Computed values

DD-RSH-CAM run on MgSiO3 (Fddd) finished: calculated VBM–CBM gap = 9.74 eV [expt.: MgSiO3 (enstatite, Pbca): band gap = 8.8 eV (300 K, normal-incidence specular reflectance)]
r2SCAN+rVV10 run on ScPtGe2As5 (P2_1/m) finished: calculated VBM–CBM gap = 0.00 eV
r2SCAN+rVV10 run on FeNi2Bi (Pmma) finished: calculated VBM–CBM gap = 0.00 eV
DFT-HSE06 run on MgNb2O6 (Pbcn) finished: calculated VBM–CBM gap = 5.20 eV [expt.: optical gap = 4.2 eV (single crystal, 15 K, optical absorption edge)]